| compound | symmetry | case | theory | remark | result | experiment |
|---|---|---|---|---|---|---|
| AlB2-type ScB2 | P6/mmm | (11-20) surface, 6.3 Å film | PBEsol | - | specific surface energy 3.31 J m⁻² | - |
| orthorhombic ordered Ta₀.₅Nb₀.₅As₀.₅P₀.₅ (010) | Imm2 | 5.2 Å film | PBE | - | E_vac − E_F 4.47 eV | - |
| trigonal TaWMoP₃ | P3m1 | neutral missing P atom (next to 3 Mo and 3 Ta), 24-atom cell, from the pure elements | PBE | doubtful: it includes the strain energy of another functional's geometry | ΔE_f 3.29 eV | - |
| trigonal CoCuSn₂ | P3̄m1 | - | PBEsol | - | electronic DOS in a window of about ±0.4 eV centered on the Fermi energy 0.622 states/eV per atom | - |
| cubic cadmium monoxide | Fm3̄m | - | PBEsol | - | unit cell dimension a 4.703 Å; density 8.200 g/cc; average nearest-neighbour interatomic distance 2.351 Å; shortest interatomic distance d_min 2.351 Å | a = 4.69 Å, density 8150 kg/m³ (cubic, 298 K) |
| monoclinic FeCoSi₄ | C2/m | - | PBEsol | - | unit cell dimension a 12.49 Å; unit-cell edge length b 3.759 Å; c 6.541 Å; density 4.987 g/cc; cell angle beta (conventional cell) 100.1 deg | - |
| cubic LiZn (110) | Pm3̄m | 17.2 Å film | PET-OMat-S (machine-learned potential) | - | specific surface energy 0.58 J m⁻² | - |
| monoclinic MgSn₂GeO₄ | Pm | - | rVV10 | - | average spacing between adjacent layers 4.787 Å | - |
| orthorhombic ordered Sn₀.₂₅Si₀.₂₅Ge₀.₅O₂ | Pmmm | - | HSE06 | doubtful: it includes the strain energy of another functional's geometry | ΔH_mix relative to SnSi₃O₈ (Pmmm) and SnGe₃O₈ (Pmmm) 37.16 meV atom⁻¹ | - |
| monoclinic zinc tin trioxide (001) | C2/m | 17.7 Å film | PBE+D3(BJ) | - | calculated direct band gap 1.399 eV | bulk ZnSnO3 (R-3): optical gap 3.7 eV (at an unstated temperature, by optical absorption) |
| trigonal TiMoC | P3m1 | - | rSCAN | - | electronic DOS in a window of about ±0.4 eV centered on the Fermi energy 0.485 states/eV per atom | - |
| orthorhombic indium monoiodide (001) | Cmcm | 9.3 Å film | r2SCAN | - | specific surface energy 0.14 J m⁻² | - |
| tetragonal ordered Cs₀.₅Rb₀.₅F | P4/mmm | - | PBE | - | V/N 26.4 Å³ per atom | - |
| Sr₂CuO₄ | - | (001)-cut slab, about 12 Å thick (on the ordered crystal's own axes), with Pb for the outermost Sr | r2SCAN | - | E_vac − E_F 5.10 eV | - |
| monoclinic ordered Sn₀.₃Ge₀.₄Si₀.₃ | Cm | - | MACE-MPA-0 (machine-learned potential) | - | V/N 25.6 Å³ per atom | - |
| CaF2 | I4/mmm | O substituting for F, under -2% of biaxial strain in the (001) plane, 12.5% O | PBEsol | - | unit cell dimension a 3.760 Å; c 5.580 Å; average nearest-neighbor distance at the 4-coordinate dopant site 2.361 Å; relative change in volume per atom 1.575 % | - |
| orthorhombic Zr₃Cu₂Au₂Pb₂ | Amm2 | - | PBEsol | doubtful: the cell and its end members may not have kept one structure | ΔH_mix relative to Zr₃Cu₄Pb₂ (P6̄2m) and Zr₃Au₄Pb₂ (P6̄2m) -8.238 meV atom⁻¹ | - |
| rutile germanium(IV) oxide (001) | - | 5.8 Å film | PBEsol | - | average nearest-neighbour interatomic distance 1.811 Å; shortest interatomic distance d_min 1.811 Å | - |
| hexagonal close-packed elemental ruthenium | - | - | LDA (VWN)+SOC | - | electronic DOS in a window of about ±0.2 eV centered on the Fermi energy 0.803 states/eV per atom | - |
| In3GaO6 | R3 | Mg substituting for Ga, 1 in 4 | LDA | doubtful | net spin magnetic moment per cell 0.285 μ_B; maximum site-projected spin moment 0.021 μ_B | - |
| tetragonal LaPd₂Sb₂ (100) | P4/nmm | 4.6 Å film | PBE | - | electronic DOS in a window of about ±0.2 eV centered on the Fermi energy 0.545 states/eV per atom | - |
| cubic HfPdAl (110) | F4̄3m | 10.9 Å film | AM05 | doubtful: it includes the strain energy of another functional's geometry | specific surface energy 1.78 J m⁻² | - |
| YScInN3 | Imm2 | Sn substituting for In, 1 in 9 | PBEsol | doubtful: it includes the strain energy of another functional's geometry | energy of substitution 0.68 eV | - |
| trigonal ordered In₁.₅Al₁.₅N₂P | P3m1 | - | LAK | - | electronic DOS in a window of about ±0.4 eV centered on the Fermi energy 0.053 states/eV per atom | - |
| orthorhombic ordered In₀.₂₅Ga₀.₅Al₀.₂₅P | Amm2 | neutral P on the In site, 32-atom cell | LDA | - | calculated widest gap in the density of states around E_F 0.584 eV; calculated energy separation between the highest filled and lowest empty states 0.033 eV | - |
| orthorhombic iron tetraboride | - | - | LDA | - | V/N 6.9 Å³ per atom | volume 7.28 Å³/atom (diffraction) |
| monoclinic ordered Sn₀.₅Ge₀.₅ | P2₁/m | neutral missing Ge atom (next to 1 Ge and 3 Sn), 24-atom cell, Sn-rich | r2SCAN | doubtful: it includes the strain energy of another functional's geometry | ΔE_f 2.51 eV | - |
| trigonal ordered SnTe₀.₂₅S₀.₇₅Se | P3m1 | nanosheet, 2 layers | PBE+D3(BJ) | - | energy of cleavage 0.38 J m⁻² | - |
| zinc-blende InSb | F-43m | (110) surface, 11.5 Å film | r2SCAN | - | calculated energy gap 0.84 eV | bulk InSb (zincblende, F-43m): band gap 0.17 eV (300 K) |
| monoclinic ordered Hf₀.₅Zr₀.₅Se₂ | P2₁/m | nanosheet, 2 layers | MS2 | - | electron affinity χ 5.21 eV | - |
| monoclinic ordered In₀.₃₇₅Ga₀.₃₇₅Al₀.₂₅N | Cm | - | PET-MAD-S 1.6 (machine-learned potential) | - | V/N 12.6 Å³ per atom | - |
| cubic TaAl₁₂ (001) | Im3̄ | 7.7 Å film | PBEsol | - | electronic DOS in a window of about ±0.2 eV centered on the Fermi energy 0.404 states/eV per atom | - |